formula & symmetry & functional & remark & V/N [A^3/atom] & observed \\
\hline
tungsten phosphide & P-6m2, hexagonal & GGA-PBEsol & - & 14.3 & WP (Pnma): volume = 14.39 Å³/atom (diffraction) \\
CdAl4As4Se & R3m, rhombohedral & r2SCAN meta-GGA & - & 23.8 & - \\
Mo2Se3Te & P-1, triclinic & HSE06+D3(BJ) & - & 20.4 & - \\
Nb4B2SnAs & P-6m2, hexagonal & GGA-PBEsol & - & 15.3 & - \\
Zr5Ti4Ir4 & I4/m, tetragonal & PET-OMat-S (machine-learned potential) & - & 18.9 & - \\
HgZnSSe & P222_1, orthorhombic & HSE06 hybrid DFT & - & 24.4 & - \\
Mn3Al3Si2Ge & Fmm2, orthorhombic & r2SCAN meta-GGA & - & 12.2 & - \\
BaAcO2I & I4mm & MACE-MPA-0 (machine-learned potential) & - & 28.0 & - \\
Bi5SbS3Te6 & Cm, monoclinic & PET-OMAD-S+D3(BJ) (machine-learned potential) & - & 29.0 & - \\
Al5NAs4 & Cm, monoclinic & GGA-PBEsol & - & 19.6 & - \\
K2SrZn2Se3S & Cm & SevenNet-0+D3(BJ) (machine-learned potential) & - & 26.7 & - \\
TlSe-type thallium monosulfide & - & SevenNet-l3i5 (machine-learned potential) & - & 27.8 & volume = 25.76 Å³/atom (diffraction) \\
Mo7W2Ir3Pt3Al9 & P1, triclinic & HSE06 hybrid DFT & - & 15.0 & - \\
hcp Cu & P63/mmc & GGA-PBEsol & - & 11.4 & Cu (Fm-3m): volume = 11.81 Å³/atom (diffraction) \\
Si3C & Cmcm, orthorhombic & MACE-MPA-0 (machine-learned potential) & doubtful: it relaxed to a cell whose proportions differ from the given one's by over 8% & 14.7 & - \\
La4YAl3O12 & P-1, triclinic & GGA-PBEsol & - & 11.9 & - \\
BaCu4P2 & R-3m & PET-MAD-S 1.6 (machine-learned potential) & - & 16.6 & - \\
TiFe2Al & Fm-3m & MACE-MPA-0 (machine-learned potential) & - & 12.4 & - \\
LaGa2Ge2 & P-3m1, trigonal & PET-OMat-S (machine-learned potential) & - & 23.3 & - \\
Pd4Al & P2_13, cubic & GGA-PBEsol & - & 14.4 & - \\
Ti3Co & C2/m, monoclinic & MACE-MPA-0 (machine-learned potential) & - & 14.8 & - \\
ZnAl & P4/mmm, tetragonal & r2SCAN meta-GGA & - & 15.3 & - \\
In2GaAlN2P2 & P1 & GGA-PBEsol & doubtful: it relaxed to a cell whose proportions differ from the given one's by over 8% & 17.4 & - \\
Bi2Te2S & C2/m & PET-OMAD-S+D3(BJ) (machine-learned potential) & - & 28.8 & Bi2Te2S (R-3m): volume = 32.48 Å³/atom (diffraction) \\
Nb2AsP & Cm, monoclinic & r2SCAN meta-GGA & - & 16.7 & - \\
SrCaPd2Ga4Si2 & C2, monoclinic & r2SCAN+SOC & - & 18.8 & - \\
Ga2SbAs & Cmmm & CHGNet 0.3.0 (machine-learned potential) & - & 28.0 & - \\
Sc2NO & C2/c, monoclinic & SevenNet-l3i5 (machine-learned potential) & - & 11.3 & - \\
SrGaP2O8 & C2/m, monoclinic & GGA-PBEsol & - & 12.7 & - \\
Zn4AlIn3N4O4 & P1 & MACE-MPA-0 (machine-learned potential) & - & 13.5 & - \\
Li4Ag3 & I4/mmm & GGA-PBEsol & doubtful: it relaxed to a cell whose proportions differ from the given one's by over 8% & 15.3 & - \\
SrCa3Pt2Pd & R3m, rhombohedral & GGA-PBEsol & - & 24.2 & - \\